DFT results

When Cu4SrAs2 in R-3m is calculated with HSE06 with spin-orbit coupling, the HSE06 band gap including spin–orbit coupling is 0.00 eV, the E_inv (HSE06, negative for inverted bands) is 0.19 eV and the HSE06 topologically non-trivial gap is 0.00 eV. When Sn2Pt3Li in P6/mmm is calculated with DFT (r2SCAN), the average volume per atom is 19.8 Å³/atom. When Li3Si in Fm-3m is calculated with DFT (r2SCAN), the average volume per atom is 14.6 Å³/atom. Experimentally, KBiP2Se6 (P21) has a volume of 27.13 Å³/atom (diffraction). We ran r2SCAN+rVV10 on KBiP2Se6 in P21 and found that its average volume per atom is 27.0 Å³/atom. We ran a calculation of masses (PBEsol's bands fitted to HSE06's, without spin-orbit coupling) on CaB3C4N in Pmm2 (carriers: electrons) and found that its HSE06 electron effective mass along the lightest direction is 0.18 m0, its largest principal electron effective mass (HSE06) is 2.03 m0, its conduction-band DOS effective mass from HSE06 is 1.16 m0, its assured HSE06 electron DOS effective mass is 1.16 m0, its electron complexity factor (HSE06) is 4.5 and its assured electron complexity factor (HSE06) is 4.5. We ran r2SCAN+rVV10, for the best-conducting or the mean polarisation on Th2KSe4S2 in Immm and found that its threshold energy for interband transitions to give ε″ = 1 (most conductive or averaged polarisation) is 1.76 eV and its energy of the first plasmon for the polarisation of highest conductivity or averaged over polarisations is 15.45 eV. We ran r2SCAN, from the optical spectrum on CaNiGe in P4/nmm and found that its plasma frequency ω_p of the free electrons is 4.20 eV. We ran hybrid DFT (HSE06) on YbClF in P4/nmm and found that its computed E_g (direct) is 3.25 eV. When Li2CaGeO4 in Pmn21 is calculated with r2SCAN, of the electrons alone, at long wavelengths, the optical refractive index is 1.735 and the birefringence δ is 0.021. We ran r2SCAN+rVV10 on CsAsO2 in C2/m and found that its average volume per atom is 24.6 Å³/atom. When Nb2SrSe4 in Pmn2_1 is calculated with r2SCAN+rVV10, the ρ_calc is 5.89 g/cm3, the decomposition energy (negative if stable) is 74 meV atom⁻¹ and the cohesive energy of the solid is 5.11 eV atom⁻¹. When GaY2TlS4 in R-3m is calculated with hybrid DFT (HSE06), the decomposition energy (negative if stable) is 76 meV atom⁻¹. We ran Boltzmann equation in r2SCAN+rVV10 on Cs2Zn10P3I13 in Cm (temperature: 300) and found that its κ_l,avg (300 K, phonon BTE, r2SCAN) is 0.37 W/mK, its minimum principal component of κ_ph(300 K) from the BTE at the r²SCAN level is 0.34 W/mK, its anisotropy factor κ_lat(max)/κ_lat(min) at T = 300 K from the BTE with the r2SCAN meta-GGA is 1.15, its mode-averaged phonon linewidth normalized by frequency at 300 K in r2SCAN with van der Waals corrections is 3.7 % and its coherence fraction κ_C/(κ_P + κ_C) at 300 K in vdW-corrected r2SCAN is 37 %. We ran r2SCAN+rVV10 on AsTeI in Pnma (remark: without LO-TO splitting) and found that its top zone-centre optical mode is 220 cm⁻¹. When La2O2Te in I4/mmm is calculated with DFT (r2SCAN), the electronic contribution to the dielectric constant from r2SCAN is 6.17. When YPbO2Cl in I4mm is calculated with DFT (r2SCAN), the average volume per atom is 19.5 Å³/atom. We ran DFT (r2SCAN) on Ca10O(PO4)6 in P-6 and found that its ε_∞ is 2.80, its lowest optical phonon frequency is -61 cm⁻¹ and its highest zone-centre phonon wavenumber with the longitudinal-optical (LO) correction is 1137 cm⁻¹. When MoO3·H2O in C2 is calculated with r2SCAN+D4, the magnetic moment is 0.00 μ_B/atom. We ran DFT (r2SCAN) on BaOI in R-3m and found that its computed energy gap is 2.93 eV. When BaSn2BrF5 in P4mm is calculated with DFT (r2SCAN), the average volume per atom is 18.4 Å³/atom. When InRuSc2 in P4/mmm is calculated with r2SCAN, from the Fermi surface, the mean free-carrier plasma frequency ω_pl is 4.33 eV. We ran r2SCAN+rVV10 on BaAu2GeS4 in I222 and found that its ΔH_f is -0.86 eV atom⁻¹. We ran DFT (r2SCAN) on HgSrS2 in I4_1/amd and found that its ρ_calc is 5.83 g/cm3. When As2Xe in P6_3/mmc is calculated with hybrid DFT (HSE06), the computed E_g (direct) is 1.72 eV. When W2VKO9 in Cmm2 is calculated with hybrid DFT (HSE06), the computed energy gap is 3.39 eV. We ran hybrid DFT (HSE06) on K2Ge3O7 in P4_2/mnm and found that its computed E_g (direct) is 4.49 eV. When CsPO3 in Pnma is calculated with r2SCAN+rVV10, the magnetic moment is 0.00 μ_B/atom. When BaNiO3-type TiBaSe3 is calculated with r2SCAN+rVV10, the magnetic moment is 0.00 μ_B/atom. We ran DFT (r2SCAN) on BeOs2Si in Fm-3m and found that its ΔH_f is -0.30 eV atom⁻¹. We ran DFT (r2SCAN) on Cd2LaBaGe2 in P-3m1 and found that its maximum local magnetic moment is 0.05 μB, its magnetization is 0.02 T and its Fermi-level spin polarization magnitude is 8 %. When BeMo3Hf3As2 in P-62m is calculated with DFT (r2SCAN), the electron group velocity at the Fermi surface is 1.92 10⁵ m/s. As measured, TmTl3 (Pm-3m) has a volume of 25.22 Å³/atom (diffraction). When TmTl3 in Pm-3m is calculated with DFT (r2SCAN), the average volume per atom is 25.9 Å³/atom.